Q: What does r2SCAN give for rock-salt ZrN (space group Fm-3m)?
A: The average volume per atom is 12.1 Å3/atom.
Experimentally, it has a volume of 11.99 Å³/atom (diffraction).

Q: What does PBE give for ordered In₀.₅Al₀.₅Sb₀.₅As₀.₅ (space group P3m1, no. 156)?
A: The average volume per atom is 29.8 Å3/atom.

Q: What does PBEsol give for NbMoB₄ (space group Immm, no. 71)?
A: The average volume per atom is 8.9 Å3/atom.

Task: estimate the PBEsol result for Pd6Te5Se (space group R32).
Answer: average volume per atom 20.5 Å3/atom

Task: estimate the PBE result for ordered HfSn₀.₅Si₀.₅O₄ (space group I-4m2, no. 119).
Answer: average volume per atom 12.3 Å3/atom

Q: What does r2SCAN give for YSc₂In₂N₅ (space group Imm2, no. 44)?
A: The average volume per atom is 12.6 Å3/atom.

Task: estimate the MACE-MPA-0 (machine-learned potential) result for MgZnBiSbN₄ (space group I-4m2, no. 119).
Answer: average volume per atom 13.1 Å3/atom

Q: What does BLYP give for ordered Ba₀.₅Sr₀.₂₅Ca₀.₂₅TiO₃ (space group I4/mmm, no. 139)?
A: The average volume per atom is 12.8 Å3/atom.